- reidite (zirconium silicate), neutral vacant oxygen site (Vac$_{\mathrm{O}}$), 24-atom cell, from the pure elements: PBEsol defect formation enthalpy ΔH$_{f}$ 5.76 eV
- BiCuSeO (space group P4/nmm), (100) surface, 7.9 Å film: HSEsol calculated VBM–CBM gap 1.19 eV; vs expt.: bulk BiCuSeO (tetragonal ZrCuSiAs type, P4/nmm): band gap = 0.8 eV (powder, 300 K, UV-Vis diffuse reflectance)
- Cd$_{4}$Zn$_{2}$S$_{5}$Se (space group P1, triclinic): HSE06@PBE calculated largest energy gap near the Fermi level 2.064 eV, calculated HOMO-LUMO gap 2.064 eV
- GeSiO$_{4}$ (space group C222$_{1}$, orthorhombic), neutral vacant oxygen site (Vac$_{\mathrm{O}}$) (site 2 of 2), 24-atom cell: HSE06@PBE calculated largest energy gap near the Fermi level 5.956 eV, calculated HOMO-LUMO gap 5.956 eV
- Li$_{4}$PH (space group I4$_{1}$/a, tetragonal), (001)-oriented surface, 9.0 Å film: PBEsol E$_{vac}$ − E$_{VBM}$ 3.40 eV
- CdHgSSe (space group R3m), neutral Cd vacancy, 28-atom cell, from the pure elements: revPBE+D3(BJ) (remark: doubtful: it includes the strain energy of another functional's geometry) defect formation enthalpy ΔH$_{f}$ 3.25 eV
- Sn3SSe5 (space group R3): r²SCAN (remark: doubtful: it includes the strain energy of another functional's geometry) E$_{form}$ -0.43 eV/atom
- hexagonal close-packed nickel, (0001)-oriented surface, 4.0 Å film: LDA workfunction 5.47 eV; vs expt.: Ni (phase not stated): work function = 5.15 eV (thermionic)
- Ag$_{8}$S$_{3}$O (space group F$\bar{4}$3m, cubic): SevenNet-l3i5+D3(BJ) (machine-learned potential) E$_{form}$ 0.08 eV/atom
- Hf5ZrN6O3 (space group Cm): MACE-MPA-0+D3(BJ) (machine-learned potential) incompressibility 192 GPa
- In$_{2}$GaAl$_{3}$N$_{6}$ (space group P31m, trigonal): PBE a 5.690 angstrom, unit cell dimension c 5.359 angstrom, mass density 5.132 g cm⁻³, mean nearest-neighbor separation 1.952 angstrom, average distance from N to its 4 nearest neighbors 2.015 angstrom
- ZnSnO3 (space group C2/m), (001) surface, 15.3 Å film: WC electron affinity χ 6.02 eV
- hafnium oxide (HfO$_{2}$), (100) slab, about 8 Å thick, with Se for the outermost O: r²SCAN electron affinity χ 4.81 eV
- WSiC2 (space group P3m1), Ga substituting for Si (site 2 of 2), 1 in 8: r²SCAN density of states within about 0.4 eV of the Fermi energy 0.330 states/eV per atom
- In2Te3 (space group R-3m): PBE+D3(BJ) a 4.283 angstrom, unit cell dimension c 28.16 angstrom, mass density 6.821 g cm⁻³, mean nearest-neighbor separation 2.950 angstrom, average interlayer spacing 9.385 angstrom; vs expt.: a = 4.27, c = 29.65 Å (tetradymite type, high-pressure phase); In2Te3 (α, F-43m): density = 5.79 g/cm³ (300 K)
- TiSn$_{4}$S$_{10}$ (space group C2/m, monoclinic): PBE+D3(BJ) a 21.94 angstrom, cell parameter along the b axis 3.610 angstrom, unit cell dimension c 8.572 angstrom, mass density 4.304 g cm⁻³, mean nearest-neighbor separation 2.530 angstrom, β (conventional cell) 106.6 °
- rhombohedral lanthanum aluminate: PBE a 5.411 angstrom, unit cell dimension c 13.19 angstrom, mass density 6.373 g cm⁻³, mean nearest-neighbor separation 2.036 angstrom, average distance from La to its 12 nearest neighbors 2.705 angstrom; vs expt.: a = 3.78 Å (perovskite), density = 6.51 g/cm³ (rhombohedral perovskite)
- Sn$_{2}$GeSi (space group P3m1, trigonal), gallium substituting for silicon (Ga$_{\mathrm{Si}}$) (next to 1 Si and 3 Sn), 12.5% Ga: PBE density of states within about 0.4 eV of the Fermi energy 0.149 states/eV per atom
- PbSiGe2 (space group R3m), (11-20) surface, 10.4 Å film: PBEsol workfunction 4.60 eV
- LaZnSbO (space group P4/nmm, tetragonal), (100)-oriented surface, 4.2 Å film: r²SCAN electron affinity χ 2.83 eV
- TiCrI$_{6}$ (space group R3, rhombohedral), nanosheet, 1 layer: r2SCAN+rVV10 (remark: doubtful: it includes the strain energy of another functional's geometry) E$_{form}$ -1.01 eV/atom
- A15 trimolybdenum silicide (space group Pm$\bar{3}$n, cubic): r²SCAN density of states within about 0.4 eV of the Fermi energy 0.457 states/eV per atom
- CdI2-type ferrous chloride, nanosheet, 3 layers: rev-vdW-DF2 density of states within about 0.2 eV of the Fermi energy 0.804 states/eV per atom, DOS spin polarization near E$_{F}$ -100 %, largest local spin magnetic moment μ$_{spin}$ 3.498 Bohr magnetons
- HfZrVN$_{3}$ (space group P3m1, trigonal): PBE (remark: doubtful) lowest zone-centre optic mode frequency (negative when imaginary) 119.5 cm⁻¹
- CsKMg$_{2}$F$_{6}$ (space group Fm$\bar{3}$m, cubic): vdW-DF-C09 average volume per atom 13.9 Å3/atom
- CaCN2 (space group R-3m), neutral Ca interstitial, 32-atom cell, from the pure elements: r²SCAN defect formation enthalpy ΔH$_{f}$ 2.24 eV
- CdHgS$_{2}$ (space group P3m1, trigonal), (11$\bar{2}$0)-oriented surface, 6.3 Å film: PBE surface energy σ 0.25 J m-2
- tetragonal zirconia, phosphorus substituting for oxygen (P$_{\mathrm{O}}$), 1 in 16: LDA net μ$_{spin}$ per cell 0.999 Bohr magnetons, largest local spin magnetic moment μ$_{spin}$ 0.218 Bohr magnetons
- AlB3Sb4 (space group P-43m): PBEsol average volume per atom 20.7 Å3/atom
- molybdenum ditelluride (MoTe$_{2}$) (space group P2$_{1}$/m, monoclinic): PBE+D3(BJ) a 6.331 angstrom, cell parameter along the b axis 3.464 angstrom, unit cell dimension c 13.18 angstrom, mass density 8.088 g cm⁻³, mean nearest-neighbor separation 2.722 angstrom, β (conventional cell) 93.81 °; vs expt.: a = 6.313, b = 3.471, c = 13.805 Å (powder XRD, on the paper's own axes), density = 7.67 g/cm³ (β, monoclinic)
- strontium sulfite (SrSO$_{3}$) (space group P2$_{1}$/m, monoclinic), (010)-oriented surface, 13.1 Å film: HSE06@PBE E$_{vac}$ − E$_{VBM}$ 6.83 eV
- IrCo$_{2}$Al (space group Immm, orthorhombic), (010)-oriented surface, 8.2 Å film: PBEsol calculated VBM–CBM gap 0.00 eV